Calculated properties

| Formula | Space group | System | Functional | Remark | Result | experimental value |
|---|---|---|---|---|---|---|
| TaAl | Pm-3m, cubic | - | DFT (PBEsol) | - | D_calc 10.58 g/cc; mean nearest-neighbour (NN) spacing 2.767 Å; unit-cell edge length a 3.196 Å; average distance from the Al site to its 8 nearest neighbors 2.767 Å | - |
| common salt | - | - | DFT (PBE) | - | isotropic shear modulus μ (Hill approximation) 14.27 GPa; polycrystalline Young's modulus (Hill) 35.67 GPa; stiffness matrix element C11 48.05 GPa; stiffness matrix element C12 11.64 GPa; stiffness matrix element C44 12.11 GPa; Poisson's ratio (Hill) 0.250 | shear modulus 15 GPa (300 K), Young's modulus 40.8 GPa, C11 49 GPa (NaCl structure, 298 K, adiabatic), C12 12.6 GPa (single crystal, 300 K, adiabatic, ultrasonic), C44 12.6 GPa (single crystal, 298 K, adiabatic), Poisson's ratio 0.25 (cubic, polycrystal, 293 K) |
| TaMo3 | P4/mmm, tetragonal | - | r2SCAN meta-GGA | - | mean atomic volume 16.1 Å^3/atom | - |
| Pt | Fm-3m | - | DFT (PBEsol) | - | stiffness matrix element C44 78.46 GPa; intraband plasma frequency ωp (isotropic average) 8.940 eV; orientation-averaged ρλ product 3.421 10⁻¹⁶ Ω m²; Poisson's ratio (Hill) 0.393; vL (polycrystal) 4.185 km s⁻¹; S-wave velocity of the polycrystalline material 1.760 km s⁻¹ | C44 77 GPa (fcc), plasma energy 5.15 eV (Drude fit by eye to infrared optical constants), Poisson's ratio 0.38 (polycrystal, 295 K), longitudinal speed of sound 3.96 km/s (polycrystal, 293 K), transverse speed of sound 1.67 km/s (polycrystal, 293 K) |
| Zn3HgSe4 | P-43m | - | DFT (PBE) | - | calculated Eg 0.48 eV | - |
| zinc monoselenide | - | -1% biaxial strain in the (111) plane | DFT (PBE) | - | calculated min. direct gap 1.162 eV | ZnSe (F-43m): band gap 2.7 eV (p-type) |
| CdZnSSe | P3m1, trigonal | - | MACE-MPA-0+D3(BJ) (machine-learned potential) | - | mean atomic volume 24.1 Å^3/atom | - |
| ZnGeN2 | R-3m | - | DFT (PBEsol) | - | unit-cell edge length a 2.954 Å; c lattice constant 15.05 Å; D_calc 7.268 g/cc; mean nearest-neighbour (NN) spacing 2.076 Å | - |
| fluorite-type titanium(II) hydride | - | - | DFT (PBEsol) | - | lowest q = 0 optical phonon frequency ν_opt (minus sign if imaginary) 1162 1/cm | - |
| CaAuSb | F-43m | - | DFT-LDA | - | lowest q = 0 optical phonon frequency ν_opt (minus sign if imaginary) 112.3 1/cm | - |
| rock salt barium monosulfide | Fm-3m, cubic | -0.5% biaxial strain in the (001) plane | PW91 | - | orientationally averaged effective hole mass (harmonic average) 0.593 m_e | - |
| cubic strontium difluoride | - | -2.4% biaxial strain in the (001) plane, other dimensions held | DFT (PBEsol) | without LO-TO splitting | top zone-centre optical mode 314 1/cm | unstrained SrF2 (fluorite, Fm-3m): highest zone-centre phonon 383 cm⁻¹ (300 K) |
| rock salt yttrium monoarsenide | Fm-3m, cubic | - | DFT (PBEsol) | - | unit-cell edge length a 5.749 Å; D_calc 5.728 g/cc; mean nearest-neighbour (NN) spacing 2.874 Å; shortest center-to-vertex distance in the Y coordination polyhedron 2.874 Å; longest Y bond length in the first coordination shell 2.874 Å | a = 5.786 Å (NaCl type), density 5.59 g/cm³ (cubic) |
| rock-salt HfC | Fm-3m | +3% shear strain between [001] and [110] | DFT (PBEsol) | - | lowest q = 0 optical phonon frequency ν_opt (minus sign if imaginary) 439.2 1/cm; λ 0.178; mean free path of electrons at room temperature 23.77 nm | - |
| ScGaN2 | R-3m, rhombohedral | at 8 GPa | PET-OMat-S (machine-learned potential) | - | lattice thermal conductivity (κxx + κyy + κzz)/3 at room temperature 13.20 W/(m K); lattice thermal conductivity perpendicular to the c axis at room temperature 13.85 W/(m K); phonon thermal conductivity along the c-axis at room temperature 11.90 W/(m K); mean κ_lat of the monoisotopic crystal at room temperature 13.29 W/(m K) | - |
| In2AlNP2 | Imm2, orthorhombic | - | DFT (PBEsol) | - | mean atomic volume 19.6 Å^3/atom | - |
| hawleyite (cadmium monosulfide) | - | +1% biaxial strain in the (111) plane | DFT (PBEsol) | - | vL (polycrystal) 4.143 km s⁻¹; S-wave velocity of the polycrystalline material 1.937 km s⁻¹; ΘD (elastic) 221.7 K | unstrained CdS (hexagonal, P63mc): Debye temperature 215 K; unstrained CdS (hexagonal, point group 6mm, P63mc): longitudinal speed of sound 4500 m/s (single crystal, extensional mode); unstrained CdS (wurtzite, P63mc): transverse speed of sound 1.84 km/s |
| indium mononitride | - | +1.5% biaxial strain in the (0001) plane | DFT (PBEsol) | - | unit-cell edge length a 3.584 Å; c lattice constant 5.634 Å; D_calc 6.827 g/cc; mean nearest-neighbour (NN) spacing 2.168 Å; shortest center-to-vertex distance in the In coordination polyhedron 2.168 Å; longest In bond length in the first coordination shell 2.169 Å | unstrained InN (P63mc): density 6.88 g/cm³; unstrained InN (wurtzite, P63mc): a = 3.54, c = 5.71 Å |
| Ga2AlAs3 | I-4m2, tetragonal | +0.75% uniaxial strain along [100] | DFT (PBEsol) | without LO-TO splitting | top zone-centre optical mode 370 1/cm | - |
| B2 MgPd | - | -1% biaxial strain in the (001) plane | PET-OMAD-S (machine-learned potential) | - | mean atomic volume 15.6 Å^3/atom | unstrained MgPd (Pm-3m): volume 15.19 Å³/atom (diffraction) |
| B3 zinc monoxide | - | at 5 GPa | DFT (PBEsol) | - | orientationally averaged effective hole mass (harmonic average) 0.367 m_e; isotropic shear modulus μ (Hill approximation) 34.30 GPa; polycrystalline Young's modulus (Hill) 96.39 GPa; stiffness matrix element C11 189.5 GPa; stiffness matrix element C12 158.5 GPa | ZnO (wurtzite, P63mc) at ambient pressure: hole mass 0.59 m_e, shear modulus 45 GPa, Young's modulus 124 GPa |
| rock salt strontium monoselenide | Fm-3m, cubic | -3% biaxial strain in the (001) plane | DFT (PBEsol) | - | strain energy 22.67 meV per atom; average in-plane stress (tensile positive) -4.327 GPa | - |
| Zr2NbCN2 | I4mm, tetragonal | - | r2SCAN meta-GGA | - | calculated Eg 0.00 eV | - |
| chalcopyrite-type LiPN2 | - | at 5 GPa | PBEsol+D3 | - | orientationally averaged effective hole mass (harmonic average) 1.201 m_e | - |